beta-LiRhO<sub>2</sub> was studied in r²SCAN, where its hydrostatic pressure coefficient of the energy gap equals 11.0 meV/GPa, its computed derivative of the band gap with respect to ln V equals -1.46 eV, its computed a<sub>V</sub> (lowest direct gap) equals -1.45 eV and its K equals 133 GPa.

Within r2SCAN+rVV10, Na<sub>2</sub>Ca<sub>3</sub>Br<sub>6</sub>Cl<sub>2</sub> in No. 166 is found to have a hydrostatic pressure coefficient of the energy gap of 133 meV/GPa, a computed derivative of the band gap with respect to ln V of -2.47 eV, a computed a<sub>V</sub> (lowest direct gap) of -2.26 eV and a K of 18.6 GPa.

Within r2SCAN+rVV10, Cr(O<sub>2</sub>)F<sub>4</sub> in No. 2 is found to have a hydrostatic pressure coefficient of the energy gap of -0.5 meV/GPa, a computed derivative of the band gap with respect to ln V of 0.01 eV, a computed a<sub>V</sub> (lowest direct gap) of -0.08 eV, a fractional change in magnetic moment per fractional change in volume of 0.03 and a K of 15.5 GPa.

Within r2SCAN+rVV10, Cs<sub>2</sub>KInBr<sub>6</sub> in No. 14 is found to have a hydrostatic pressure coefficient of the energy gap of 136 meV/GPa, a computed derivative of the band gap with respect to ln V of -2.43 eV, a computed a<sub>V</sub> (lowest direct gap) of -2.47 eV and a K of 17.9 GPa.

C<sub>26</sub>H<sub>18</sub>N<sub>4</sub> in No. 2 was studied in r2SCAN+rVV10, where its hydrostatic pressure coefficient of the energy gap equals 28.9 meV/GPa, its computed derivative of the band gap with respect to ln V equals -0.34 eV, its computed a<sub>V</sub> (lowest direct gap) equals -0.42 eV and its K equals 11.8 GPa.

Within r²SCAN, δ-BiB<sub>3</sub>O<sub>6</sub> is found to have a hydrostatic pressure coefficient of the energy gap of 35.5 meV/GPa, a computed derivative of the band gap with respect to ln V of -5.26 eV, a computed a<sub>V</sub> (lowest direct gap) of -4.65 eV and a K of 148 GPa. Measurements on BiB3O6 (C2) find a bulk modulus of 38 GPa (high-pressure powder XRD).

C8H20BNaO4 in P21212 was studied in r2SCAN+rVV10, where its hydrostatic pressure coefficient of the energy gap equals 173 meV/GPa, its computed derivative of the band gap with respect to ln V equals -1.60 eV, its computed a<sub>V</sub> (lowest direct gap) equals -1.59 eV and its K equals 9.2 GPa.

Within r²SCAN, CsNO<sub>3</sub> in No. 59 is found to have a hydrostatic pressure coefficient of the energy gap of -11.3 meV/GPa, a computed derivative of the band gap with respect to ln V of 0.22 eV, a computed a<sub>V</sub> (lowest direct gap) of 0.22 eV and a K of 19.0 GPa. Experimentally, CsNO3 (P31) has a bulk modulus of 19.2 GPa.